Calculated properties

Calculations on HfWO4 (space group P21, monoclinic) with PET-MAD-S 1.6 (machine-learned potential) (remark: without LO-TO splitting) yield a highest-frequency Γ mode without LO–TO splitting of 711 1/cm.
Calculations on ordered Ge0.25Si0.75 (space group P2/m, monoclinic) (under uniaxial strain of +1% in the [100] direction, other dimensions fixed) with DFT (PBE) (remark: without LO-TO splitting) yield a highest-frequency Γ mode without LO–TO splitting of 482 1/cm. In experiments on Ge0.25Si0.75 (diamond-type random alloy, Fd-3m), the highest zone-centre phonon is 502 cm⁻¹ (film, 300 K, Raman scattering).
With DFT (PBEsol), we obtain for 4H-Ge (space group P63/mmc) (+1% biaxial strain in the (0001) plane) (remark: without LO-TO splitting) a highest-frequency Γ mode without LO–TO splitting of 280 1/cm. In the lab, unstrained Ge (diamond, Fd-3m) shows a highest zone-centre phonon of 300.7 cm⁻¹ (single crystal, 298 K, Raman scattering).
With DFT (PBE), we obtain for CdTe (remark: without LO-TO splitting) a highest-frequency Γ mode without LO–TO splitting of 131 1/cm. As measured, it has a highest zone-centre phonon of 141 cm⁻¹ (Raman scattering).